DFT results

At the HSE06 level, Ag2Au4Ga3Al3O12 [C2/m, no. 12] shows a V/N of 11.6 A^3/atom. At the r2SCAN level, BaGeC [Cmcm, no. 63] shows a formation energy from the elements of -0.50 eV atom⁻¹. At the r2SCAN level, the (210) facet of pyrite-type PtAs2 (remark: may be polar) shows a surface energy γ of 1.52 J/m². According to an estimate of Ce³⁺'s light (r2SCAN+U ΔSCF and a learned potential's force constants), Cs2BaMgH6 [Fm-3m] has a Ce(III) luminescence Stokes shift (est.) of 0.17 eV and an estimated FWHM of each of the two Ce³⁺ emission bands at room temperature of 239 meV. At the optB86b-vdW level, Sr3BeIn8I32 [P1] shows a V/N of 44.2 A^3/atom. At the r2SCAN level, Ba5Ge3 [I4/mcm] shows a bulk modulus B0 of 25 GPa. According to r2SCAN, a neutral vacant O site in α-Al2O3 [R-3c, no. 167] (O-rich) has a defect formation enthalpy ΔHf of 7.46 eV. According to HSE06, CaMgW2O8 [C2/m] has a V/N of 15.1 A^3/atom. According to r2SCAN, La2BeSiO2 [P63/mmc, no. 194] has a net magnetic moment μ of 0.00 Bohr magnetons per atom. According to r2SCAN, VRu3 [C2/m, no. 12] has a V/N of 13.5 A^3/atom. According to r2SCAN, the (210) facet of Mn7Al17O32 [P-43m, no. 215] has a surface energy γ of 1.53 J/m². At the r2SCAN level, GdB3O6 [R3, no. 146] shows a V/N of 8.2 A^3/atom. In the lab, GdB3O6 (C2/c) shows a volume of 9.81 Å³/atom (diffraction). According to r2SCAN, BiHf17Sn6O48 [P2, no. 3] has a formation energy from the elements of -3.16 eV atom⁻¹. At the r2SCAN level, Li3InV2O8 [P1] shows a formation energy from the elements of -2.38 eV atom⁻¹. According to r2SCAN, the (100) surface of tetragonal CaTiO3 [I4/mcm] has an ionisation energy of 6.55 eV. At the r2SCAN+rVV10 level, Li2Mg5In2O9 [C2/m, no. 12] shows a shear modulus G of 104 GPa and a Young's modulus of 253 GPa.